| crystal | space group | system | method | remark | result | measured |
|---|---|---|---|---|---|---|
| SrCaSn2O6 | P4/mmm, no. 123 | - | HSE | - | calculated band gap 3.28 eV | - |
| TaTiSi2 | Cmmm, no. 65 | - | GGA-PBEsol | without LO-TO splitting | highest optical phonon frequency at Γ 381 1/cm | - |
| wurtzite BN | - | - | GGA-PBEsol | - | average volume per atom 5.9 Å³ per atom | BN (F-43m): volume 5.91 Å³/atom (diffraction) |
| CrCuAs | P-62m, no. 189 | - | GGA-PBE | not the ground state | ΔHf 0.09 eV/atom | - |
| TiNb2MoN4 | P3m1, no. 156 | (11-20) plane strained biaxially by +1%, remaining dimensions unchanged | PET-MAD-S 1.6 (machine-learned potential) | - | strain energy Es 4.143 meV per atom; half-trace of the in-plane stress tensor (compression negative) 6.263 GPa | - |
| LiZnN | P42/mmc, no. 131 | - | DFT-LDA | - | mass per unit volume 5.106 g/cc; ⟨dNN⟩ 2.089 angstrom | LiZnN (antifluorite type, F-43m): density 4.61 g/cm³ |
| CdZn2O3 | Cm | - | mBJ | - | calculated direct gap Eg,dir 1.950 eV | - |
| CuZnO2 | P-4m2, no. 115 | - | DFT-LDA | - | density of states N(E) averaged over approximately EF ± 0.2 eV 0.587 states/eV per atom | - |
| Pb2ZrNbO6 | P4/mmm, no. 123 | - | GGA-PBE | - | average volume per atom 14.2 Å³ per atom | - |
| Cd4ZnSe2Te3 | Imm2, no. 44 | - | PET-OMAD-S (machine-learned potential) | - | lowest optical-branch frequency at the BZ center (negative for an imaginary mode) 30.20 1/cm | - |
| Hf2WVO8 | Cmmm, no. 65 | - | HSE | - | maximum local spin moment 2.340 μB | - |
| Co4GeSi3 | P21 | +4.5% shear strain between [100] and [010] | GGA-PBEsol | - | strain energy Es 8.322 meV per atom; shearing stress 5.388 GPa | - |
| Pb5CdTe6 | C2/m | - | GGA-PBEsol | - | average volume per atom 32.3 Å³ per atom | - |
| Y4Fe13B4 | Cmmm | - | GGA-PBE | - | ΔHf -0.01 eV/atom | - |
| Ni4AuCuSn2 | R-3m | +3% biaxial strain in the (0001) plane | r²SCAN | - | density of states N(E) averaged over approximately EF ± 0.2 eV 0.504 states/eV per atom | - |
| W2N | P-31m, no. 162 | - | PET-OMat-S (machine-learned potential) | - | average volume per atom 12.5 Å³ per atom | - |
| Cr7PtO12 | R-3, no. 148 | - | PBE+U | - | magnetic moment per atom 1.00 μB/atom | - |
| GaAlO3 | Pm-3m, no. 221 | same cell size and shape as InAlO3 | r²SCAN | - | density of states N(E) averaged over approximately EF ± 0.2 eV 0.377 states/eV per atom; arithmetic mean of the Voigt and Reuss shear moduli 67.28 GPa; modulus of elasticity (Hill average) 177.8 GPa; stiffness matrix element C11 253.8 GPa; stiffness matrix element C12 122.0 GPa; stiffness matrix element C44 68.22 GPa | - |
| MgCd2SeTe2 | Cm, no. 8 | uniaxially strained by -1.5% along [010] | GGA-PBE | doubtful: the cell isn't fully relaxed | average volume per atom 33.4 Å³ per atom | - |
| In4Sb3P | P-43m, no. 215 | - | AM05 | - | ΔHf -0.09 eV/atom | - |
| In2Mn2O7 | Fd-3m, no. 227 | treated as non-magnetic | GGA-PBEsol | - | energy referenced to the solution from a ferromagnetic initial guess 1203 meV per Mn atom | - |
| Ba2ZrSnO6 | Fm-3m, no. 225 | (001) plane strained biaxially by +2% | HSE06@PBE | - | calculated direct gap Eg,dir 5.250 eV | unstrained BaZr0.5Sn0.5O3 (alloy, Pm-3m): band gap 4.2 eV (UV-vis diffuse reflectance at room temperature) |
| WMoS2Se2 | Pm, no. 6 | (001) plane strained biaxially by -1.5% | GFN1-xTB (tight binding) | doubtful: it relaxed to a cell whose proportions differ from the given one's by over 8% | average volume per atom 17.6 Å³ per atom | - |
| TiWO5 | Amm2, no. 38 | (001) plane strained biaxially by +3.6% | GGA-PBEsol | - | strain energy Es 50.32 meV per atom; half-trace of the in-plane stress tensor (compression negative) 16.48 GPa | - |